DFT results

## MnFePt6 [P4/mmm]
PBE results
DOS near EF (about ±0.2 eV): 0.841 states/eV per atom
electron spin polarization in an energy window around EF: 0.43 %
maximum spin magnetic moment on a single atom: 3.822 Bohr magnetons

## tetragonal In5P4As [I-4m2]
r²SCAN results
computed smallest valence-to-conduction band gap at the same k-point: 0.815 eV

## tetragonal LuYAl2O6 [P4/mmm], on the lattice of LaYAl2O6
r²SCAN+rVV10 results
computed energy band gap: 3.37 eV

## PbGeSi2O8 [P3]
r²SCAN results
computed energy band gap: 2.44 eV

## trigonal PtS2 [P-3m1], +1.6% biaxial strain in the (0001) plane, other dimensions held
PET-MAD-S 1.6+D3(BJ) (machine-learned potential) results
remark: doubtful: it relaxed to a cell whose proportions differ from the given one's by over 8%; without LO-TO splitting
highest phonon wavenumber at q = 0 (without LO–TO splitting): 340 1/cm
experiment: PtS2 (P-3m1): highest zone-centre phonon = 343 cm⁻¹ (film, Raman)

## monoclinic TiTaVSi6 [P2], +1% biaxial strain in the (100) plane
PBEsol results
DOS near EF (about ±0.2 eV): 0.308 states/eV per atom
strain energy Es: 3.694 meV/atom
average in-plane stress (σxx + σyy)/2 (tensile > 0): 4.438 GPa

## Cu2ZnPbS4 [Pmn21]
r²SCAN results
ΔEf: -0.47 eV/atom

## CsGeI3 [Pnma]
PBEsol results
remark: doubtful
E − E(P4/mbm): -1.33 meV/atom